Crystal, Symmetry, System, measured, Functional, Remark, Result
K2PtF6, P-3, "neutral interstitial hydrogen atom (H_i), 27-atom host supercell, chemical potentials taken from the elemental phases", -, DFT (r2SCAN), doubtful: it includes the strain energy of another functional's geometry, defect formation enthalpy ΔHf 0.29 eV
(11-20) ordered Cd0.5Hg0.5Te surface, P3m1, 6.9 Å thick layer, -, optB86b-vdW, -, ionization energy 5.39 eV
(100) trirutile FeTa2O6 surface, -, 9.6 Å thick layer, -, hybrid DFT (HSE06), -, theoretical energy band gap 1.93 eV
MgHgZnTe3, P3m1, -, -, DFT (PBEsol), -, cell length a 4.486 Å; lattice parameter c 10.97 Å; density ρ 5.844 g/cc; mean nearest-neighbour (NN) spacing 2.709 Å; shortest interatomic distance 2.626 Å
Al2Cu, P-3m1, (0001) biaxial strain ε = +2% (a {111} plane of the underlying cubic structure), -, DFT (PBEsol), -, cell length a 2.889 Å; lattice parameter c 6.089 Å
ordered Sn1.5Si0.5GeC, P3m1, -, -, SCAN, doubtful: it includes the strain energy of another functional's geometry, ΔH_mix relative to Sn3SiGe4 (P3m1) and Sn3SiC4 (P3m1) 82.39 meV per atom
NbMoSe4, P-6m2, -, -, PBE+D3(BJ), -, cell length a 3.363 Å; lattice parameter c 12.28 Å
SnSb2Te4, -, nanosheet, -, HSE06@PBE, -, electron affinity 4.12 eV
CoCuAl, F-43m, "(110) surface, 7.9 Å film", -, DFT (PBE), "doubtful: the cells may differ in a second way, such as a distortion that only some of them made, so their differences needn't come from the stated change", mean nearest-neighbour (NN) spacing 2.359 Å; z_max − z_min of the slab's atomic positions 6.144 Å; shortest interatomic distance 2.285 Å
CuZnO2, P3m1, -, -, DFT (PBEsol), -, average DOS within approximately ±0.4 eV of the Fermi level 0.766 states/eV per atom
YNbO4, P2/c, -, "YNbO4 (M fergusonite (monoclinic), C2/c): highest zone-centre phonon 815 cm⁻¹ (powder, Raman-active modes only, Raman spectroscopy)", MACE-MPA-0+D3(BJ) (machine-learned potential), without LO-TO splitting, maximum zone-center phonon frequency (no LO-TO splitting) 765 1/cm
Sr2ZrNbO6, Fm-3m, -, -, DFT (PBEsol), -, volume per atom 13.5 A^3/atom
(11-20) BaSrHgAs2 surface, P3m1, 9.2 Å thick layer, -, DFT (PBEsol), -, ionization energy 3.88 eV
B11 TiCu, -, -, volume 14.22 Å³/atom (diffraction), DFT (PBE), -, volume per atom 14.4 A^3/atom
ordered Ge0.5Si0.5O2, P2_1/c, "neutral silicon monovacancy (VSi), 36-atom host supercell, chemical potentials taken from the elemental phases", -, PBE+D3(BJ), doubtful: it includes the strain energy of another functional's geometry, defect formation enthalpy ΔHf 14.11 eV
ZnSn3O4, I4mm, -, -, DFT (LDA), -, theoretical largest eigenvalue gap in the neighborhood of the Fermi level 1.245 eV; theoretical electronic gap between occupied and empty levels 1.245 eV